Calculated properties

InGaAl2N4 (space group C2/m) by HSE06 hybrid DFT => electron effective mass 0.33 m_e
triclinic C14H12F12I2N2 (space group P-1), at 4 GPa by rVV10 (remark: doubtful: two programs disagree under rVV10) => electron effective mass 6.03 m_e
orthorhombic GeZrF6 (space group Cmme) by DFT (PBEsol) (remark: doubtful) => electron effective mass 8.52 m_e
triclinic C4H6N4O3Se2 (space group P-1), at 1 GPa by rVV10 => electron effective mass 2.25 m_e
triclinic C4H12I4N2 (space group P-1), at 3 GPa by r²SCAN+D3(BJ) (remark: doubtful) => electron effective mass 1.15 m_e
rhombohedral Pb5STe4 (space group R-3m), +2.25% biaxial strain in the (11-20) plane, other dimensions held by r2SCAN meta-GGA => electron effective mass 0.16 m_e
HfPtS4 (space group C2/m) by vdW-DF-cx => electron effective mass 0.37 m_e
orthorhombic K2SiAsP (space group Ima2) by mTASK => electron effective mass 1.34 m_e
monoclinic C3H6N6O5 (space group P21/c), at 3 GPa by optB88-vdW (remark: doubtful) => electron effective mass 6.55 m_e
monoclinic GaAlN2 (space group Cm), -1.6% biaxial strain in the (001) plane by r2SCAN meta-GGA => electron effective mass 0.26 m_e
baddeleyite-type TiO2 (space group P21/c), +3% uniaxial strain along [010] by mBEEF => electron effective mass 1.69 m_e [expt.: unstrained TiO2 (anatase, I41/amd): electron mass = 1 m_e (approximate)]
tetragonal KAgCrO4 (space group I-4) by DFT (PBEsol) => electron effective mass 1.38 m_e
Cd2Sn3O8 (space group C2/m) by r2SCAN meta-GGA => electron effective mass 0.24 m_e
monoclinic KH2PO3S (space group Cm) by DFT-LDA => electron effective mass 0.44 m_e
monoclinic Mg2HgZnSe3S (space group Cm), at 3 GPa by DFT (PBEsol) => electron effective mass 0.14 m_e
triclinic C12H16NiO2Se8 (space group P-1), on the lattice of C12H16NiO2S8 by rVV10 => electron effective mass 1.42 m_e
MgCd2Zn2O5 (space group I-4m2) by DFT-LDA => electron effective mass 0.11 m_e
tetragonal Hg2SiS4 (space group I-42m) by r2SCAN meta-GGA => electron effective mass 0.21 m_e
tetragonal Bi2O2Se (space group I4/mmm) by HSE06 hybrid DFT => electron effective mass 0.19 m_e [expt.: electron mass = 0.13 m_e (in the basal plane, Shubnikov-de Haas oscillations)]
trigonal Mg4Zn2Se5Te (space group P3m1) by BEEF-vdW => electron effective mass 0.16 m_e
CaBiSe2Br (space group C2/m), +0.75% biaxial strain in the (001) plane by N12 => electron effective mass 0.29 m_e
orthorhombic LuAlTa2N4O2 (space group Fmm2) by HSE06 hybrid DFT => electron effective mass 0.33 m_e
rhombohedral P (space group R-3m), at 2 GPa by rVV10 => electron effective mass 0.35 m_e [expt.: P (black phosphorus, Cmce) at ambient pressure: electron mass = 0.38 m_e (single crystal, cyclotron mass, field perpendicular to ab plane, 10.4 meV, cyclotron resonance)]
triclinic Li2Ba7Sn2P12O40 (space group P-1) by vdW-DF-cx => electron effective mass 1.99 m_e